Calculated properties

optB88-vdW run on Ru2TaZr (P4/mmm) finished: N(E) within ~0.2 eV of EF = 0.875 states/eV per atom, mean carrier speed at the Fermi energy = 3.231 10⁵ m/s
r2SCAN meta-GGA run on YBi2O4Br (P4/mmm) finished: unit-cell edge length a = 3.879 Å, lattice parameter c = 9.259 Å, density = 7.757 g cm⁻³, mean nearest-neighbor separation = 2.406 Å [measured: a = 3.868, c = 9.144 Å (diffraction)]
DFT (PBEsol) run on Sc2SiO5 (I41/amd) finished: bulk modulus K = 173 GPa
optB88-vdW run on BiNaOTe (P4/nmm) finished: calculated lowest direct bandgap = 0.600 eV
r2SCAN meta-GGA run on Ti6O (Cmmm) finished: electron-phonon mass enhancement parameter λ = 0.380, conduction-electron mean free path at 300 K = 3.554 nm
SevenNet-l3i5 (machine-learned potential) run on Ti3Ir2PtAl3 (P-62m) (remark: without LO-TO splitting) finished: maximum zone-center phonon frequency (no LO-TO splitting) = 353 cm-1
r2SCAN+D3(BJ)-ATM run on cubic perovskite MgCsCl3 finished: low-frequency dielectric constant = 7.8
PET-OMat-S (machine-learned potential) run on GdNaSe2 (R-3m), under biaxial strain of -0.8% in the (0001) plane finished: cell volume per atom = 26.3 Å3/atom
DFT-LDA run on Cs3F2Cl (P-3m1) (remark: doubtful: it includes the strain energy of another functional's geometry) finished: formation energy = -2.57 eV/atom
mTASK run on InScRb2Br6 (R-3) (remark: doubtful) finished: direction-averaged hole mass mh (harmonic mean) = 0.943 mₑ
WC run on Ba4Se3Te (I4/mmm), +0.5% uniaxial strain along [110] finished: cell volume per atom = 37.2 Å3/atom
r2SCAN meta-GGA run on Zr2CuSb3 (P-4m2) finished: bulk modulus K = 97 GPa